evGW0 from r²SCAN gives BiSbO₂S in P2₁/m a lowest direct quasiparticle bandgap at the evGW₀ level of 2.46 eV.

evGW0 from r²SCAN predicts that discandium trisulfide in R3̄m has a lowest direct quasiparticle bandgap at the evGW₀ level of 4.11 eV. In experiments on Sc2S3 (Fddd), the band gap is 2.78 eV.

evGW0 from r²SCAN gives YAgO₂ in R3̄m a lowest direct quasiparticle bandgap at the evGW₀ level of 4.88 eV.

evGW0 from r²SCAN predicts that Li₂CdSiSe₄ in P4̄2₁m has a lowest direct quasiparticle bandgap at the evGW₀ level of 3.92 eV.

evGW0 from r²SCAN predicts that BaSiN₂ in Cmce has a lowest direct quasiparticle bandgap at the evGW₀ level of 4.94 eV. As measured, it has a band gap of 4.1 eV (powder, diffuse reflectance).

evGW0 from r²SCAN gives arsenic anhydride in C2/c a lowest direct quasiparticle bandgap at the evGW₀ level of 5.10 eV.

evGW0 from r²SCAN gives Mg₄RuBr₄Cl₆ in C2/m a lowest direct quasiparticle bandgap at the evGW₀ level of 3.83 eV.

evGW0 from r²SCAN predicts that monoclinic lanthanum orthotantalate has a lowest direct quasiparticle bandgap at the evGW₀ level of 5.97 eV.